First-principles data

Compound, Symmetry, System, Functional, Bulk modulus [GPa], experiment
CrO(OH), R3m, -, r²SCAN, 124, "CrO(OH) (Pmn21): bulk modulus = 191 GPa (300 K, synchrotron X-ray diffraction to 6.2 GPa)"
KLaGeS4, "P21, no. 4", -, r²SCAN, 22, -
Sc3CoC4, Immm, -, GGA-PBE, 181, -
Tl4Ca3O9, "C2/m, no. 12", -, r²SCAN, 122, -
MoPt2Zn, P4/mmm, no spin, r²SCAN, 237, -
NaTiF5, P21/m, -, r2SCAN+rVV10, 34, -
Zr2TiO3, P-62m, -, GGA-PBE, 204, -
Ba5Sc4O11, "I4/mmm, no. 139", -, r²SCAN, 108, -
LaPt2B2C, "I4/mmm, no. 139", -, r²SCAN, 202, -
Ni2Be12C3, "I4/mmm, no. 139", NSP calculation, r²SCAN, 183, -
LaAu2GaSi, "I4mm, no. 107", -, r²SCAN, 107, -
CaNiAs, "P-6m2, no. 187", -, r²SCAN, 82, -
Be2Al3B4, P-3m1, -, r²SCAN, 157, -
ScMgHg2, "Fm-3m, no. 225", -, r²SCAN, 77, -
RbBeP, "Cmce, no. 64", -, r2SCAN+rVV10, 39, -
VRe, "Pm-3m, no. 221", -, GGA-PBE, 287, -
Zr2TlGe2Te2, I4/mmm, -, r²SCAN, 59, -
MoFeB3, "Cmcm, no. 63", -, r²SCAN, 290, -
NiZrCl6, Pnn2, -, r2SCAN+U, 29, -
LiZrSn, "P63/mmc, no. 194", -, r²SCAN, 84, -
LaGd2Pt2, "R-3, no. 148", -, r²SCAN, 78, -
Pd2Cu2Au, "P4/nmm, no. 129", -, r²SCAN, 169, -
Cr2As, "P4/nmm, no. 129", -, GGA-PBE, 140, -
GaF3, "R-3c, no. 167", -, GGA-PBE, 36, "bulk modulus = 28 GPa (powder, angle-dispersive X-ray diffraction up to 10 GPa)"